Calculated properties

crystal & symmetry & lab value & functional & atomic volume [Å³/atom] \\
\hline
NbIr & P4/mmm & volume = 15.65 Å³/atom (diffraction) & rVV10 & 16.7 \\